First-principles data

Formula; Symmetry; Method; Remark; Computed VBM–CBM gap [eV]; measured
trigonal Mg12SeS22; P-3, #147; HSE06; -; 3.39; -
cubic SnS; P2_13, #198; G0W0 with spin-orbit coupling; -; 2.28; SnS (Pnma): band gap = 1.09 eV
orthorhombic AgCu2PSe4; Pmn2_1, #31; HSE06; -; 1.31; -
scheelite-type LuVO4; I41/a; HSE06; -; 4.18; LuVO4 (I41/amd): band gap = 3.8 eV (single crystal)
orthorhombic W2SiS6; Aem2, #39; optB86b-vdW; -; 1.77; -
orthorhombic K2CdSiTe2Se2; Fmm2, #42; r2SCANh; -; 2.46; -
tetragonal AcMg2Al2; I4/mmm, #139; PBEsol; -; 0.00; -
pyrochlore Gd2Mn2O7; -; HSE06; -; 2.48; -
cubic BiAsO3; P2_13, #198; HSE06; -; 4.38; -
orthorhombic Cd4Te3S; Pmm2, #25; HSE06; -; 1.35; -
TlTaO2F2; P21/c; r²SCAN; -; 3.88; -
orthorhombic Bi2Se3; Fddd, #70; HSE06; -; 1.02; Bi2Se3 (quintuple-layer structure, R-3m): band gap = 0.3 eV (ARPES)
SrZnO2; Pnma; HSE06; -; 3.85; SrZnO2 (Pnma): band gap = 3.95 eV (nanostructure, optical absorption edge)
rhombohedral K2Na2CaP14; R-3, #148; HSE06; -; 2.68; -
monoclinic BiSb3I2; C2/m, #12; HSE06; without spin-orbit coupling; 0.00; -
cubic Zn3As2Se6; I-43m, #217; r²SCAN; -; 2.15; -
orthorhombic La3AlTe6; Cmc2_1, #36; HSE06; -; 1.82; -
1T-GeS2; P-3m1; G0W0 with spin-orbit coupling; -; 1.51; GeS2 (phase not stated): band gap = 3.4 eV
triclinic NaLiV2Mo2O12; P1, #1; DD-r2SCANH with spin-orbit coupling; -; 3.88; -
hexagonal RaGe4O9; P-6c2, #188; HSE06; -; 4.79; -
monoclinic Ba3Mo2O8; C2/c, #15; r2SCAN+U; -; 1.39; -
Na2Si2O5; P21; HSE06; -; 6.37; -
monoclinic In3SnSi4O14; P2, #3; r²SCAN; -; 0.59; -
hexagonal BaZn(BO3)F; P-6, #174; DD-r2SCANH with spin-orbit coupling; -; 7.31; optical gap = 5.56 eV (UV cut-off)